{"compound": "tetragonal TiNiCo₆", "space_group": "P4/mmm, tetragonal", "system": "P4/mmm configuration, 33% heteroatomic pairs", "method": "PBEsol+DMFT", "calculated energy gap [eV]": 0.00}
{"compound": "orthorhombic AuTaS₃", "space_group": "Cmcm, orthorhombic", "system": "at 4 GPa", "method": "DFT-r2SCAN", "distance from sulfur to the furthest atom in its first coordination sphere [angstrom]": 2.705, "relative volume change [%]": -3.680}
{"compound": "monoclinic ordered Hf₀.₇₅Zr₀.₂₅PdGe", "space_group": "Pm, monoclinic", "system": "+1% (001) biaxial strain", "method": "PET-OMat-S (machine-learned potential)", "V/N [Å3/atom]": 17.3}
{"compound": "monoclinic ordered Mo₀.₇₅W₀.₂₅O₃", "space_group": "Cm, monoclinic", "system": "+1% (001) biaxial strain", "method": "SOGGA11", "remark": "doubtful", "hole effective mass (harmonic mean over directions) [mₑ]": 2.044}
{"compound": "trigonal HgAsSb", "space_group": "P3m1, trigonal", "method": "DFT (LDA)", "remark": "doubtful: it relaxed to a cell whose proportions differ from the given one's by over 8%", "V/N [Å3/atom]": 24.1}
{"compound": "tetragonal LiAgGaBO₄", "space_group": "I4̄, tetragonal", "method": "SevenNet-l3i5 (machine-learned potential)", "E_form [eV/atom]": -1.71}
{"compound": "WMoRu5Ag", "space_group": "Amm2", "system": "+2.4% biaxial strain in the (001) plane", "method": "DFT-PBEsol", "V/N [Å3/atom]": 14.5}
{"compound": "cubic Sc₂RuNi", "space_group": "Fm3̄m, cubic", "method": "HLE17", "density of states N(E) averaged over approximately EF ± 0.2 eV [states/eV per atom]": 0.531, "⟨vF⟩ [10⁵ m/s]": 3.909}
{"compound": "triclinic CaGe₂O₅", "space_group": "P1̄, triclinic", "system": "-1.5% (001) biaxial strain", "method": "DFT-r2SCAN", "V/N [Å3/atom]": 11.2, "experimental value": "unstrained CaGe2O5 (P-1): volume = 11.35 Å³/atom (diffraction)"}
{"compound": "orthorhombic KAlTe₂", "space_group": "Immm, orthorhombic", "method": "PBEsol+D3", "remark": "doubtful: it includes the strain energy of another functional's geometry", "ΔE (vs. C2/c phase) [meV/atom]": 50.07}
{"compound": "Zr5BSn3", "space_group": "P63/mcm", "system": "-1% uniaxial strain along [1-100]", "method": "DFT-PBEsol", "density of states N(E) averaged over approximately EF ± 0.4 eV [states/eV per atom]": 0.584, "elastic strain energy [meV/atom]": 1.412, "uniaxial stress (tension positive) [GPa]": -2.189}
{"compound": "CrRhNi2", "space_group": "F222", "method": "WC", "density of states N(E) averaged over approximately EF ± 0.4 eV [states/eV per atom]": 1.291, "maximum local spin moment [μB]": 1.532}